G0W0 from r²SCAN run on ilmenite-type NiMnO3, start: r²SCAN finished: QP gap E_g from r2SCAN-based G0W0 = 2.42 eV, smallest direct QP gap between same-spin bands from single-shot GW on r2SCAN = 2.48 eV, energy separation between spin-up and spin-down conduction band edges from one-shot GW on r2SCAN = 0.11 eV, valence band edge spin splitting (G0W0 on r2SCAN) = 0.29 eV; vs measured: NiMnO3 (rhombohedral, R-3): band gap 2.2 eV (nanostructure, UV-visible absorption)
G0W0 from r²SCAN run on Na2CuF4 [P21/c], start: r²SCAN finished: QP gap E_g from r2SCAN-based G0W0 = 5.95 eV, smallest direct QP gap between same-spin bands from single-shot GW on r2SCAN = 5.95 eV, energy separation between spin-up and spin-down conduction band edges from one-shot GW on r2SCAN = 1.50 eV, valence band edge spin splitting (G0W0 on r2SCAN) = 0.59 eV
G0W0 from r²SCAN run on AgCr3O8 [C2/m], start: r²SCAN finished: QP gap E_g from r2SCAN-based G0W0 = 2.17 eV, smallest direct QP gap between same-spin bands from single-shot GW on r2SCAN = 2.19 eV, energy separation between spin-up and spin-down conduction band edges from one-shot GW on r2SCAN = 0.00 eV, valence band edge spin splitting (G0W0 on r2SCAN) = 0.00 eV